Calculated properties

WTe2, freestanding sheet, biaxial in-plane strain ε = +0.5% / Stillinger-Weber (force field) (remark: without LO-TO splitting) / highest-frequency Γ mode without LO–TO splitting 264 cm^-1
AlN [Fm-3m], +2% uniaxial strain along [111], other dimensions held / PBEsol+D3 (remark: without LO-TO splitting) / highest-frequency Γ mode without LO–TO splitting 467 cm^-1 [measured: AlN (F-43m): highest zone-centre phonon = 646 cm⁻¹ (film, infrared spectroscopic ellipsometry)]
ordered HgS0.5Se0.5 [P3m1] / Stillinger-Weber (force field) (remark: without LO-TO splitting) / highest-frequency Γ mode without LO–TO splitting 341 cm^-1
Pb2RuSnO6 [P4/mmm] / MACE-MPA-0 (machine-learned potential) (remark: without LO-TO splitting) / highest-frequency Γ mode without LO–TO splitting 704 cm^-1